At the GAM level, Mg$_2$Hg$_2$Pb$_3$GeAs$_8$ in C2 shows a ΔE$_{mix}$ vs. I$\bar{4}$ MgHgPb$_2$As$_4$ and I$\bar{4}$ MgHgGe$_2$As$_4$ of 9.238 meV atom⁻¹.

At the GGA-PBEsol level, SrCaZn2Sn2 in P3m1 shows a density of states within about 0.4 eV of the Fermi energy of 0.168 states/eV per atom.

According to r2SCAN+rVV10, MoRhCo$_2$(11$\bar{2}$0) in P3m1 (5.3 Å slab) (remark: doubtful: it includes the strain energy of another functional's geometry) has a surface energy per unit area of 2.7 J/m2.

According to PET-MAD-S 1.6 (machine-learned potential), a neutral W interstitial in TaWMoP3 in R3 (24-atom cell, from the pure elements) has an E$_{form}$ of 8.1 eV.

At the SevenNet-l3i5 (machine-learned potential) level, Ti substituting for In in In2Ga2PAs3 in Amm2 (1 in 8) shows a substitutional energy of -0.4 eV.

According to r2SCAN meta-GGA, the v$_\text{Pt}$[0] defect (site 2 of 4) in Mg$_2$Pt$_9$Sb in P4/mmm (cell size N$_{atoms}$ = 24) has an average outward displacement of the defect's nearest neighbors of -0.032 Å and a greatest distance moved by any host atom of 0.140 Å.

According to rVV10, a sheet of VSiTe in P4/nmm (1 layer) has a formation enthalpy of -0.2 eV per atom.

According to PBEsol+DMFT, the Ga$_\text{Sn}$ defect (site 3 of 3) in ScFe$_6$Sn$_6$ in P6/mmm (sublattice concentration 1/18) has a long-time d-shell moment in the paramagnet (maximum over sites) of 1.552 μB and a maximum equal-time d-shell moment of 2.188 μB.

At the MACE-MPA-0+D3(BJ) (machine-learned potential) level, Na$_5$InO$_4$ in Pmmn shows an atomic volume of 15 Å^3/atom.

According to GGA-PBEsol, MoBiF$_6$ in R$\bar{3}$ has an elastic stiffness constant C$_{44}$ of 25.80 GPa, a highest spin moment of any atom of 1.903 μB, an isotropic Poisson ratio (VRH) of 0.032, a v$_L$ (polycrystal) of 2.233 km/s, a transverse sound velocity v$_t$ of the polycrystalline aggregate of 1.552 km/s and a θ$_D$ from elastic constants of 194.3 K.

At the HSE06 hybrid DFT level, a neutral Xe interstitial in CaFeSbO5 in C2/c (32-atom cell) shows a calculated largest E$_g$ near the Fermi energy of 3.633 eV, a calculated occupied-unoccupied gap of 3.633 eV, a net magnetic moment of the simulation cell (spin only) of 0.000 μB and a highest spin moment of any atom of 4.022 μB.

At the GGA-PBEsol level, P substituting for Sb (next to 4 In) in In3Ga3As4Sb2 in Pmm2 (1 in 4) shows a substitutional energy of -0.5 eV.

According to N12, Ti4Cr2C3N3 in P3m1 has a density of states within about 0.4 eV of the Fermi energy of 0.427 states/eV per atom, a spin polarisation in the vicinity of the Fermi level of 21.74 % and a highest spin moment of any atom of 2.153 μB.

At the MACE-MPA-0+D3(BJ) (machine-learned potential) level, the Zn$_\text{Ga}$ defect (site 1 of 5) in Ga$_5$AlN$_5$As in P3m1 (sublattice concentration 1/20) shows a substitutional energy of 0.9 eV.

At the r2SCAN meta-GGA level, NaTaN2 in I-42d shows a calculated bandgap of 3.1 eV.

At the GGA-PBEsol level, the v$_\text{Pt}$[0] defect (site 1 of 4) in Pt$_2$Cu$_3$ in Pm (Cu-rich limit, 30-atom supercell) shows an E$_{form}$ of 1.4 eV.

According to HSE06 hybrid DFT, strontium cobalt tungsten oxide (Sr2CoWO6) in P21/c has a calculated largest E$_g$ near the Fermi energy of 2.698 eV, a calculated occupied-unoccupied gap of 2.698 eV and a highest spin moment of any atom of 2.704 μB. Experimentally, it has an ordered moment of 2.35 μB (powder, for Co, 4 K, neutron diffraction).

According to r2SCAN meta-GGA, Au$_4$Ag$_3$In$_2$ in C2/m has an average distance between In and its 12 nearest neighbours of 2.963 Å.

At the GGA-PBEsol level, Ga$_2$Al$_2$PSbAs$_2$ in Pm shows a bulk modulus B$_0$ of 68 GPa.

According to GGA-PBEsol, RuCo$_2$Ag in P3m1 has a cell length a of 2.633 Å and a lattice constant c of 8.543 Å.

According to HSE06 hybrid DFT, a (11$\bar{2}$0)-cut slab of PtNiO$_2$ (thickness t ≈ 7 Å (ordered-cell indices), Co substitution at the outermost Ni sites) (remark: doubtful) has a work function of 4.8 eV.

According to TASK, the Ru$_\text{Co}$ defect in Ir$_3$Co in Pmmm (25% Ru doping) has a density of states within about 0.4 eV of the Fermi energy of 0.896 states/eV per atom, a spin polarisation in the vicinity of the Fermi level of -11.41 %, a net magnetic moment of the simulation cell (spin only) of 7.134 μB and a highest spin moment of any atom of 2.087 μB.

According to GGA-PBEsol, BaCaGe in Pnma has an atomic volume of 32 Å^3/atom.

At the HSE06 hybrid DFT level, the (11-20) surface of Pd2AgCuIn in R3m (8.7 Å film) (remark: doubtful: it includes the strain energy of another functional's geometry) shows a surface energy per unit area of 0.5 J/m2.

At the r2SCAN-L level, the Nb$_\text{Al}$[0] defect in Sr$_3$NbAl$_2$O$_9$ in P$\bar{3}$m1 (45-atom cell, chemical potentials of the pure elements) (remark: doubtful: it includes the strain energy of another functional's geometry) shows an E$_{form}$ of -3.2 eV.

According to PBEsol+DMFT, Ir$_2$Co$_4$Pt in C2 has a long-time d-shell moment in the paramagnet (maximum over sites) of 1.014 μB, a maximum equal-time d-shell moment of 1.712 μB and a quasiparticle mass renormalisation of 2.062.

At the r2SCAN+rVV10 level, the Mn$_\text{Zn}$ defect (site 2 of 3) in Cd$_3$Zn$_3$Se$_2$Te$_4$ in P3m1 (sublattice concentration 1/9) shows a net magnetic moment of the simulation cell (spin only) of 5 μB and a highest spin moment of any atom of 4.490 μB.

At the DFT-LDA level, the Ga$_\text{W}$ defect (site 2 of 3) in TaW$_3$Se$_6$Te$_2$ in Pmm2 (sublattice concentration 1/6) shows a density of states within about 0.4 eV of the Fermi energy of 0.541 states/eV per atom.

According to PET-OMat-S (machine-learned potential), Co$_3$PdNi in R3m has an atomic volume of 12 Å^3/atom.

At the PET-OMAD-S (machine-learned potential) level, the (001) face of barium tungstate (BaWO$_4$) in P2$_1$/m (7.3 Å slab) shows a surface energy per unit area of 0.3 J/m2.

According to rev-vdW-DF2, a freestanding sheet of Ni$_2$BiS in Pmma (1 ML) has a density of states within about 0.2 eV of the Fermi energy of 0.566 states/eV per atom.

According to r2SCAN meta-GGA, RhPt$_8$ in I4/mmm has an atomic volume of 15 Å^3/atom.